Computed values

[r2SCAN] tetragonal LuPd2Si2 in No. 139: theoretical band gap = 0.00 eV; vs observed: band gap 0 eV (a metal, no gap)
[HSE06] rhombohedral Ba3P14 in No. 155: theoretical band gap = 1.71 eV
[HSE06] tetragonal Li6AsF3 in No. 129: theoretical band gap = 1.55 eV
[HSE06] rhombohedral MnIn3P3Se in No. 160: theoretical band gap = 1.43 eV
[HSE06] CsKHgCl4 in Ama2: theoretical band gap = 4.47 eV
[PBE0] rhombohedral KSbF6 in No. 148: theoretical band gap = 8.85 eV
[HSE06] tetragonal CsAlI4 in No. 121: theoretical band gap = 4.45 eV
[DD-r2SCANH with spin-orbit coupling] delafossite CuScO2 in No. 166: theoretical band gap = 3.93 eV; vs observed: optical gap 3.88 eV (3-layer polytype, powder, UV-vis absorption spectra)
[r2SCAN+rVV10] orthorhombic Mn2FeTe3 in No. 59: theoretical band gap = 0.65 eV
[HSE06] AgBiOS in P4/nmm: theoretical band gap = 1.39 eV; vs observed: band gap 1.5 eV (tetragonal ZrSiCuAs type, powder, diffuse reflectance UV-Vis)
[HSE06] Y3ScO4Br4 in Amm2: theoretical band gap = 5.24 eV
[HSE06] tetragonal Cs3CdH5 in No. 140: theoretical band gap = 3.63 eV
[HSE06] cubic NaIn2GaF6 in No. 225: theoretical band gap = 4.08 eV
[PBE] UZrN2 in R-3m: theoretical band gap = 0.00 eV
[HSE06] rhombohedral Ba2HfSnO6 in No. 166: theoretical band gap = 4.58 eV
[DD-RSH-CAM with spin-orbit coupling] cubic PbCO3 in No. 198: theoretical band gap = 6.80 eV; vs observed: PbCO3 (Pnma): band gap 4.4 eV